{"formula": "hexagonal Ti2Sn", "sg": "P63/mmc", "case": "+3% biaxial strain in the (0001) plane", "xc": "r2SCAN meta-GGA", "lowest zone-center optical phonon frequency (negative if imaginary) [cm-1]": 90.91}
{"formula": "In6ZnGeN8", "sg": "P-42m", "case": "on the lattice of Sc6ZnGeN8", "xc": "GW (G₀W₀@HSE06)", "theoretical bandgap [eV]": 0.8}
{"formula": "tetragonal VCu3", "sg": "I4/mmm", "xc": "r2SCAN meta-GGA", "calculated density [g/cm^3]": 8.429, "mean nearest-neighbour distance [angstrom]": 2.491, "avg. distance from Cu to its 12 NNs [angstrom]": 2.618}
{"formula": "cubic Cu3TaTe4", "sg": "P-43m", "xc": "DFT (PBEsol)", "theoretical bandgap [eV]": 1.0}
{"formula": "cubic BaMg3Te4", "sg": "Pm-3m", "xc": "DFT-LDA", "theoretical bandgap [eV]": 0.0}
{"formula": "cubic ZnZrRuRh", "sg": "F-43m", "xc": "HSE06 hybrid DFT", "DOS near E_F (about ±0.2 eV) [states/eV per atom]": 0.491, "average electron speed at the Fermi level [10⁵ m/s]": 6.093, "G_VRH [GPa]": 80.13, "isotropic Young's modulus in the Voigt–Reuss–Hill (VRH) scheme [GPa]": 210.7, "stiffness matrix element C11 [GPa]": 284.7, "stiffness matrix element C12 [GPa]": 142.0}
{"formula": "orthorhombic Pb3GeS4", "sg": "Amm2", "case": "on the lattice of Pb3SnS4", "xc": "HSE06 hybrid DFT", "theoretical minimum direct band gap [eV]": 1.693}
{"formula": "monoclinic HgMoO4", "sg": "C2/c", "xc": "r2SCAN+D3(BJ)-ATM", "volume [Å^3/atom]": 14, "experimental value": "volume 13.58 Å³/atom (diffraction)"}
{"formula": "orthorhombic Mo2Nb2CN3", "sg": "Pmm2", "xc": "DFT (PBEsol)", "volume [Å^3/atom]": 10}
{"formula": "orthorhombic B4P3N", "sg": "Imm2", "case": "+3% biaxial strain in the (010) plane, other dimensions held", "xc": "GFN1-xTB (tight binding)", "remark": "without LO-TO splitting", "highest phonon wavenumber at q = 0 (without LO–TO splitting) [cm-1]": 916}
{"formula": "In4Al2PSb5", "sg": "P3m1", "case": "+1.5% biaxial strain in the (0001) plane", "xc": "PET-OMat-S (machine-learned potential)", "volume [Å^3/atom]": 33}
{"formula": "rhombohedral Y2IrNi3", "sg": "R-3m", "xc": "rVV10", "formation energy from the elements [eV atom⁻¹]": -0.6}